Computed values

crystal, symmetry, system, theory, result, observed
cubic Al3GaN4, P-43m, ε_biax = -0.8% in the (001) plane, PBEsol, static k value 8.8, -
rhombohedral Al2Mg3O6, R3m, ε_biax = +1.6% in the (0001) plane, PBEsol, strain energy 5.189 meV/atom; avg. in-plane stress (+ = tension) 4.952 GPa, -
rhombohedral In2PSb, R3m, same cell size and shape as In2PAs, PBE+D3, electronic DOS in a window of about ±0.2 eV centered on the Fermi energy 0.033 states/eV per atom, -
Sr2FeTaO6, P4/mmm, +1% uniaxial strain along [100], r2SCAN, volume 12.8 Å3/atom, unstrained Sr2FeTaO6 (P21/c): volume 12.57 Å³/atom (diffraction)
cubic Fe, Im-3m, starting from orthorhombic Fmmm, PBE, electronic DOS in a window of about ±0.2 eV centered on the Fermi energy 0.917 states/eV per atom; mean Fermi velocity ⟨vF⟩ 4.389 10⁵ m/s; spin polarisation near the Fermi level 41.31 %; largest local spin magnetic moment μ_spin 2.078 Bohr magnetons, "ordered moment 2.2 μB (for Fe, polarized neutron diffraction)"
orthorhombic AlB7N8, Imm2, -, LDA, formation energy per atom -1.30 eV atom⁻¹, -
BaSnHf2O6, Pmm2, -, LDA, electron band mass 0.89 m_0, -
rhombohedral Al2YLaO6, R32, ε_biax = +1.2% in the (0001) plane, PBE, strain perpendicular to the (0001) plane -0.554 %, -